- SnIrTe4 [C2/m, no. 12], +1.5% uniaxial deformation along [001]: PET-OMAD-S (machine-learned potential) (remark: without LO-TO splitting) highest optical phonon frequency at Γ 163 cm⁻¹
- fluorite-type CoSi2 [Fm-3m, no. 225], +2% isotropic strain within the (001) plane: DFT-PBEsol bulk resistivity at room temperature 10.0 uOhm cm [experimental value: unstrained CoSi2 (Fm-3m): resistivity = 17.25 μΩ cm]
- In5P4Sb [Imm2, no. 44], (100)-plane biaxial strain: -3.6%, cell clamped out of plane: DFT-PBEsol (remark: without LO-TO splitting) highest optical phonon frequency at Γ 360 cm⁻¹
- InAl4AsPSb3 [Cm]: r²SCAN-L (remark: doubtful) average electron effective mass 0.25 m₀
- In2SbBi [P-4m2, no. 115]: DFT-r2SCAN volume 36.9 Å³ per atom
- Cd2Hg2ZnSe5 [Cm], on the lattice of Cd2Hg2ZnS5: DFT-PBEsol (remark: without LO-TO splitting) highest optical phonon frequency at Γ 266 cm⁻¹
- CsRb2NbSe3Te [Cm], +2% uniaxial strain along [010]: DFT-HSE06 calculated band gap 2.63 eV
- Al6Ru3Ti2Hf [Imm2, no. 44]: DFT-PBEsol heat of formation -0.53 eV/atom
- ScZrV2Sb2 [I4mm]: DFT-HSE06 bulk modulus 129 GPa
- Ga4CaBaO8 [Imm2, no. 44], 5 GPa: PET-OMAD-S (machine-learned potential) volume 13.2 Å³ per atom [experimental value: Ga4CaBaO8 (Imm2) at ambient pressure: volume = 14.01 Å³/atom (293 K, diffraction)]
- Al2GaN3 [P4/nmm, no. 129], -1.2% isotropic strain within the (110) plane: TASK calculated lowest direct bandgap 3.910 eV [experimental value: Al2GaN3 (alloy, P63mc): band gap = 4.87 eV (film, optical transmittance and reflectance)]
- Ir2BaSi2 [I4/mmm, no. 139]: DFT-r2SCAN heat of formation -0.90 eV/atom
- TiSi2C3 [P3m1, no. 156], 10 GPa: TM volume 10.7 Å³ per atom
- Ca3MgO4 [Cmmm], +1.6% uniaxial strain along [001], other dimensions held: r²SCAN+D3(BJ) softest optical mode frequency at q = 0 (negative if unstable) 118.7 cm⁻¹, ⟨ε_∞⟩ 3.478, zero-frequency electronic refractive index (directional average) 1.865
- Be3SO2 [Cmc21, no. 36]: r²SCANh volume 9.0 Å³ per atom
- Cs2BaCl2Br2 [I4/mmm]: DFT-PBEsol ⟨ε_∞⟩ 2.613, zero-frequency electronic refractive index (directional average) 1.616, birefringence (n_e − n_o) 0.044
- ZnMg3O4 [R-3m, no. 166], -1.6% uniaxial deformation along [1-100]: HSE06+BSE binding energy of the lowest zero-momentum exciton 0.586 eV, 589 nm refractive index with excitonic contributions included 1.894
- In2CoNiSb2 [R3m], +1% biaxial strain in the (10-10) plane: DFT-PBEsol volume 19.5 Å³ per atom
- AlMg2AgSe4 [I-42m, no. 121]: DFT-r2SCAN zero-frequency electronic refractive index (directional average) 2.246, birefringence (n_e − n_o) -0.056
- Hf3Si2 [P4/mbm, no. 127], -1% isotropic strain within the (001) plane: vdW-DF-cx electronic DOS in a window of about ±0.2 eV centered on the Fermi energy 0.702 states/eV per atom, strain energy 2.765 meV/atom, average in-plane stress (σ_xx + σ_yy)/2 (tensile > 0) -2.667 GPa
- CuCsC2 [P4/mmm, no. 123]: DFT-PBEsol (remark: without LO-TO splitting) highest optical phonon frequency at Γ 1953 cm⁻¹ [experimental value: CuCsC2 (P42/mmc): highest zone-centre phonon = 1945 cm⁻¹ (powder, Raman)]
- VCa2AsO7 [Cm, no. 8], +1% uniaxial deformation along [100]: DFT-r2SCAN volume 14.6 Å³ per atom
- Zr2PdNiCu2In2 [P-4m2]: AM05 electronic DOS in a window of about ±0.2 eV centered on the Fermi energy 0.413 states/eV per atom
- Ga4NP2As [Pmm2, no. 25]: DFT (LDA) electronic DOS in a window of about ±0.4 eV centered on the Fermi energy 0.029 states/eV per atom